Formula  Space group  Case  Functional  Result  observed
SrPd2AsP3  Imm2  ε_biax = -0.8% in the (010) plane  HSE06  average volume per atom 19.9 Å^3/atom  -
Hf2Co2Cu  P4/mbm  in the Hf2Co2Au lattice  PET-OMat-S (machine-learned potential)  bulk modulus K 121 GPa  -
CuAu-type PtNi  -  -  PBEsol  D(E) averaged from about 0.4 eV below to about 0.4 eV above EF 1.524 states/eV per atom; spin polarization near the Fermi level -30.84 %; largest local spin magnetic moment μ_spin 0.674 μB  Ni0.5Pt0.5 (alloy, Fm-3m): ordered moment = 0.28 μB (for Ni, magnetic diffuse neutron scattering)
Mg2PdAl  P4/mmm  -3.6% uniaxial strain parallel to [100]  MACE-MPA-0 (machine-learned potential)  average volume per atom 17.2 Å^3/atom  -
Ti4ZrSiN2  P-6m2  -  BEEF-vdW  average volume per atom 13.8 Å^3/atom  -
TlNO2 (thallium nitrite)  P3121  (0001)-plane biaxial strain: +2.4%, cell clamped out of plane  MACE-MPA-0 (machine-learned potential)  E(ε) − E(0) 2.472 meV/atom; mean in-plane normal stress in the tension-positive convention 0.850 GPa  -
VInSbF6  P3  spins 120° spiral  rev-vdW-DF2  average distance from each atom to its closest neighbor 2.120 angstrom  -
TaRh5  Cmmm  (010)-plane biaxial strain: +1%, cell clamped out of plane  r2SCAN  D(E) averaged from about 0.2 eV below to about 0.2 eV above EF 0.761 states/eV per atom; mean in-plane normal stress in the tension-positive convention 5.901 GPa  -
PtCuAl2  Cmme  -  HSEsol+SOC  average volume per atom 13.5 Å^3/atom  -
CuCr4AlSe8  F-43m  -1% uniaxial strain parallel to [110]  HSE06  largest local spin magnetic moment μ_spin 3.192 μB  -
BaMgSbH  P4/nmm  -  TASK  calculated lowest direct bandgap 2.167 eV  -
PdPt2CoGe2  P-6m2  -  PBEsol  D(E) averaged from about 0.2 eV below to about 0.2 eV above EF 0.567 states/eV per atom  -